[DFT-LDA] Mg2TiGeO6 (R3), -1% biaxial strain in the (0001) plane: lattice parameter along the a axis = 4.923 Å, c lattice constant = 13.71 Å, density = 4.590 g/cm3, mean distance to the closest neighbouring atom = 1.880 Å, distance from magnesium to the closest atom in its first coordination shell = 2.001 Å, d_max from Mg to its first coordination shell = 2.136 Å
[r2SCAN meta-GGA] hexagonal Al6 Cu1 Ir1 (P-6m2), at 2.5 GPa: ΔV/V = -1.836 %
[r2SCAN+D3(BJ)] tetragonal La3 Mo2 N3 O4 (I-4m2): average DOS within approximately ±0.4 eV of the Fermi level = 0.254 states/eV per atom
[EAM (force field)] orthorhombic Ni1 Pd1 (Pmmn): bulk modulus B = 158 GPa
[EAM (force field)] trigonal Fe1 Ni4 Pt1 (P3m1): cell volume per atom = 12 Å³ per atom
[DFT (PBE)] Co (Fm-3m), spins ferromagnetic: cell volume per atom = 11 Å³ per atom [experiment: Co (Fm-3m): volume 11.13 Å³/atom (diffraction)]
[DFT (PBEsol)] IrRhCo2 (Cm), +1% uniaxial strain along [010]: cell volume per atom = 12 Å³ per atom
[DFT (PBEsol)] Al5As2Sb3 (I-4m2), +0.5% biaxial strain in the (001) plane (remark: without LO-TO splitting): top zone-centre optical mode = 349 cm^-1
[PBE0] monoclinic Co2 F10 Mg1 Zn1 (C2): calculated bandgap energy = 4.3 eV
[DFT-LDA] cubic Ni2 Pd1 Sn1 (Fm-3m): E_form = -0.3 eV per atom
[DFT (PBEsol)] orthorhombic In1 Nb1 O4 (Cmmm): E_form = -2.3 eV per atom
[r2SCAN meta-GGA] PbTi2SnO6 (P4/mmm), at 3 GPa (remark: doubtful): CBM effective mass = 0.69 m₀
[DFT (PBE)] trigonal Cd1 Te2 Zn1 (P3m1): C33 = 76.07 GPa, C44 = 13.82 GPa, ν_VRH = 0.313, longitudinal wave speed cL in a polycrystal = 3.301 km/s, transverse elastic wave velocity in the polycrystal = 1.721 km/s, Debye temperature from elastic constants = 179.1 K
[DFT (PBE)] monoclinic C4 Hf1 Ti2 W1 (C2/m): cell volume per atom = 11 Å³ per atom
[DFT-LDA] hexagonal P2 Y1 (P6/mmm): E_form = -0.8 eV per atom
[WC] orthorhombic Cs2 Mn1 S2 (Ibam): calculated bandgap energy = 1.1 eV
[r2SCAN meta-GGA] CoIrNi2Si8 (R-3m), +2% uniaxial strain along [0001] (remark: doubtful: it includes the strain energy of another functional's geometry): strain energy = 3.829 meV/atom
[DFT (PBEsol)] monoclinic Pt1 Si4 Ti3 (Pm), -3% uniaxial strain along [001]: average DOS within approximately ±0.2 eV of the Fermi level = 0.654 states/eV per atom, strain energy = 4.313 meV/atom, uniaxial stress σ (positive in tension) = -2.852 GPa
[PBE+U] hexagonal C1 Gd1 Rh4 (P6/mmm): E_form = -0.2 eV per atom
[DFT (PBEsol)] monoclinic Co2 Ge1 O7 W1 (Cm): E_form = -1.4 eV per atom
[DFT-LDA] cubic B3 In1 N4 (P-43m): hole eff. mass (directional harmonic avg.) = 1.074 m₀, GH = 157.9 GPa, polycrystalline Young's modulus (Hill) = 401.4 GPa, C11 = 477.1 GPa, C12 = 199.0 GPa
[MACE-MPA-0+D3(BJ) (machine-learned potential)] rhombohedral Al1 Ga1 O3 (R3c), +1% uniaxial strain along [0001]: strain energy = 0.895 meV/atom, uniaxial stress σ (positive in tension) = 3.141 GPa
[DFT-LDA] rhombohedral As2 Ge1 Pb1 (R3m), on the lattice of PbSiAs2: average DOS within approximately ±0.2 eV of the Fermi level = 0.250 states/eV per atom, mean Fermi velocity ⟨vF⟩ = 5.114 10⁵ m/s
[PBE0@PBE] Mo1 Se4 W1, 2D form: calculated Eg (direct) = 2.771 eV